Computed values

formula & space group & case & method & remark & result & measured \\
\hline
Cs$_2$PdS$_2$ & Cmc2$_1$, orthorhombic & - & GGA-PBEsol & - & volume per atom 28.9 Å³ per atom & - \\
Ru$_5$Ir & P$\bar{6}$2m, hexagonal & (10$\bar{1}$0)-oriented surface, 8.1 Å film & r2SCAN+SOC & - & DOS within ~0.2 eV of E$_F$ 1.393 states/eV per atom & - \\
Ge11SiC4 & Pm & neutral Ge vacancy (site 5 of 11), 48-atom cell, from the pure elements & GGA-PBEsol & doubtful & defect formation enthalpy ΔH$_f$ -0.09 eV & - \\
L10 NiFe & - & $\mathrm{Ag_{Fe}}$, 1 in 16 & GGA-PBEsol & - & DOS within ~0.4 eV of E$_F$ 0.813 states/eV per atom; spin polarization P close to the Fermi level -31.47 %; total spin magnetic moment of the cell 48.94 μB; max. atomic spin moment m$_s$ 2.696 μB & - \\
Pd$_8$GaTe$_2$ & P$\bar{1}$, triclinic & $\mathrm{Mn_{Pd}}$ (next to 8 Pd and 3 Te), 1 in 24 & GGA-PBEsol & - & substitutional energy 0.51 eV & - \\
LuTlPo$_2$ & R$\bar{3}$m, rhombohedral & - & HSE & doubtful: it includes the strain energy of another functional's geometry & ΔE$_f$ -0.95 eV atom⁻¹ & - \\
YIrGa & Pnma, orthorhombic & (001)-oriented surface, 15.4 Å film & DFT-LDA & doubtful: it includes the strain energy of another functional's geometry & surface energy 1.89 J/m2 & - \\
Y$_2$Pt$_2$In$_3$ & C2/m, monoclinic & (001)-oriented surface, 20.3 Å film & DFT-LDA & doubtful: it includes the strain energy of another functional's geometry & surface energy 1.28 J/m2 & - \\
YbAuIn$_2$ & Cmcm, orthorhombic & (001)-oriented surface, 15.0 Å film & HSE & - & electron work function 4.06 eV & - \\
ZnGaAsS & R3m, rhombohedral & (11$\bar{2}$0)-oriented surface, 9.8 Å film & SG4 & - & calculated minimum vertical band gap 1.564 eV & - \\
Ag6Cu5Al & Amm2 & neutral B interstitial, 36-atom cell & r²SCAN & - & largest displacement magnitude among host-lattice atoms 0.416 Å & - \\
Hf$_2$AlSi$_2$ & Immm, orthorhombic & (100)-oriented surface, 9.6 Å film & DFT-LDA & - & calculated VBM–CBM gap 0.00 eV & - \\
Zr$_3$NbBi & - & film, in (001) orientation,, about 11 Å thick (on the ordered crystal's own axes), with Sb for the outermost Bi & HSE & - & calculated VBM–CBM gap 0.00 eV & - \\
molybdenum monoarsenide & P$\bar{6}$m2, hexagonal & (11$\bar{2}$0)-oriented surface, 10.0 Å film & PET-MAD-S 1.6 (machine-learned potential) & - & surface energy 1.87 J/m2 & - \\
Co$_4$PdNi & Amm2, orthorhombic & - & HSE & - & calculated VBM–CBM gap 0.00 eV & - \\
CdGaAsS & R3m, rhombohedral & - & PET-MAD-S 1.6 (machine-learned potential) & - & volume per atom 24.0 Å³ per atom & - \\
CoAg$_3$Cu$_2$ & C2/m, monoclinic & (110)-oriented surface, 10.3 Å film & r²SCAN & - & average nearest-neighbor distance ⟨d$_{NN}$⟩ 2.540 Å; slab thickness between the outermost nuclei 9.673 Å; shortest interatomic distance 2.391 Å & - \\
KSrRhH6 & F-43m & (110) surface, 5.4 Å film & mBEEF & - & ionization potential 5.24 eV & - \\
Ti$_4$Ni$_2$P$_3$ & Amm2, orthorhombic & (010)-oriented surface, 16.1 Å film & HSE & - & calculated VBM–CBM gap 0.00 eV & - \\
dinickel boride & I4/mcm, tetragonal & $\mathrm{Sc_{Ni}}$, 1 in 16 & optB88-vdW & doubtful: it includes the strain energy of another functional's geometry & substitutional energy -0.50 eV & - \\
SnPt$_3$S$_3$Se$_5$ & Pm, monoclinic & $\mathrm{V_{Pt}}^{×}$ (next to 1 S and 5 Se), 24-atom cell & HSE06+D3(BJ) & - & calculated HOMO-LUMO energy gap ΔE$_{HL}$ 0.096 eV & - \\
YNi$_4$Sn$_6$ & I$\bar{4}$2m, tetragonal & - & PET-OMat-S (machine-learned potential) & - & volume per atom 19.9 Å³ per atom & - \\
AuAg$_2$ & P$\bar{6}$2m, hexagonal & $\mathrm{Pd_{Au}}$ (site 1 of 2), 1 in 9 & revTPSS & - & DOS within ~0.4 eV of E$_F$ 0.289 states/eV per atom & - \\
CrCo$_8$ & I4/mmm, tetragonal & - & MACE-MPA-0 (machine-learned potential) & - & ΔE$_f$ 0.05 eV atom⁻¹ & - \\
Cs2LiDyBr6 & P4/mmm & - & SOGGA11 & doubtful: it includes the strain energy of another functional's geometry & ΔE$_f$ -1.45 eV atom⁻¹ & - \\
Sr$_4$BiBr$_5$ & C2/m, monoclinic & - & GGA-PBEsol & - & lowest zone-center optical phonon frequency (negative if imaginary) 26.64 cm⁻¹ & - \\
CsPb$_2$Cl$_5$ & Immm, orthorhombic & (100)-oriented surface, 4.3 Å film & GGA-PBEsol & - & electron affinity 2.63 eV & - \\
HfPt$_3$Se$_8$ & P$\bar{3}$m1, trigonal & $\mathrm{V_{Pt}}^{×}$ (site 2 of 2), 36-atom cell, from the pure elements & DFT-LDA & doubtful: it includes the strain energy of another functional's geometry & defect formation enthalpy ΔH$_f$ 2.75 eV & - \\
bismuth orthoniobate & I4$_1$/a, tetragonal & - & GGA-PBEsol & - & volume per atom 13.2 Å³ per atom & BiNbO4 (P-1): volume 13.55 Å³/atom (diffraction) \\
NbW$_2$Rh$_3$Al$_6$ & Cmmm, orthorhombic & - & HSE & - & DOS within ~0.4 eV of E$_F$ 0.364 states/eV per atom; arithmetic mean of the Voigt and Reuss shear moduli 74.84 GPa; E$_{VRH}$ 198.4 GPa; frequency of the highest optical mode at Γ in the computed cell 388.7 cm⁻¹; enthalpy of mixing ΔH$_{mix}$ from the P4/mmm end members NbRhAl$_2$ and WRhAl$_2$ -6.998 meV atom⁻¹; Poisson's ratio (Hill) 0.325 & - \\
TiSn$_4$S$_2$Se$_8$ & P3m1, trigonal & $\mathrm{V_{S}}^{×}$ (site 1 of 2), 45-atom cell, from the pure elements & r2SCAN+D3(BJ) & - & defect formation enthalpy ΔH$_f$ 1.73 eV & - \\
NaLiPb2S3 & Cm & - & r²SCAN & - & elastic Debye temperature θ$_D$ 196.4 K & - \\